Computed values

DFT (r2SCAN) run on Ba2SrTeO6 (space group R-3) finished: total magnetic moment per atom = 0.00 μB/atom
DFT (r2SCAN) run on YHgIn intermetallic (space group #189) finished: total magnetic moment per atom = 0.00 μB/atom
DFT (r2SCAN) run on niobium rhenium silicide NbReSi (space group #189) finished: total magnetic moment per atom = 0.00 μB/atom
DFT (r2SCAN) run on CuAu8 (space group I4/mmm) finished: total magnetic moment per atom = 0.00 μB/atom
HSEsol run on strontium lead tantalum oxide Sr7PbTa16O48 (space group #8) finished: total magnetic moment per atom = 0.00 μB/atom
PBE0 run on Ge1 O32 Si7 Zr8 (space group #82) finished: total magnetic moment per atom = 0.00 μB/atom
DFT (r2SCAN) run on Fe3 O8 (space group #166) (remark: the magnetic order is undecided) finished: total magnetic moment per atom = 0.50 μB/atom
r2SCAN+U+rVV10 run on barium vanadium oxide Ba3VO5 (space group #140) (remark: the magnetic order is undecided) finished: total magnetic moment per atom = 0.00 μB/atom
r2SCAN+rVV10 run on Pr12Ni6Cd intermetallic (space group #204) (remark: 4f moments left out) finished: total magnetic moment per atom = 0.00 μB/atom
r2SCAN+rVV10 run on ordered Sn0.75Ge0.25Te (space group #160) finished: total magnetic moment per atom = 0.00 μB/atom
DFT (r2SCAN) run on iron aluminum silicide Fe4Al3Si (space group #123) finished: total magnetic moment per atom = 0.00 μB/atom
DFT (r2SCAN) run on TmPdGa intermetallic (space group #62) (remark: 4f moments left out) finished: total magnetic moment per atom = 0.00 μB/atom
r2SCAN+rVV10 run on AuGeTe (space group Pmn21) finished: total magnetic moment per atom = 0.00 μB/atom
r2SCAN+rVV10 run on chromium molybdenum sulfide CrMo7S16 (space group #187) finished: total magnetic moment per atom = 0.00 μB/atom
optB88-vdW run on BiI3-type vanadium tribromide finished: total magnetic moment per atom = 0.50 μB/atom
SCAN run on Sr3Ag2 intermetallic (space group #127) finished: total magnetic moment per atom = 0.00 μB/atom
DFT (r2SCAN) run on Ge1 Mg1 Rb2 Te4 (space group #121) finished: total magnetic moment per atom = 0.00 μB/atom
DFT (r2SCAN) run on Cd1 Cu2 Ge1 S3 Te1 (space group #8) finished: total magnetic moment per atom = 0.00 μB/atom
DFT (r2SCAN) run on triiron silicide (Fe3Si) (space group #225) finished: total magnetic moment per atom = 1.64 μB/atom [experimental value: saturation moment per atom = 1.2 μB (saturation magnetization)]
DFT (r2SCAN) run on scandium niobium germanide Sc2Nb3Ge3 (space group #38) finished: total magnetic moment per atom = 0.00 μB/atom
DFT (r2SCAN) run on Mg3ZnTe4 (space group I-42m) finished: total magnetic moment per atom = 0.00 μB/atom
r2SCANh run on Li16 Pt1 S32 Tl15 Zn16 (space group #1) (remark: the magnetic order is undecided) finished: total magnetic moment per atom = 0.01 μB/atom
r2SCAN+rVV10 run on PrSeF (space group P4/nmm) (remark: 4f moments left out) finished: total magnetic moment per atom = 0.00 μB/atom
r2SCAN+D4 run on USb2O6 (space group C2/m) finished: total magnetic moment per atom = 0.00 μB/atom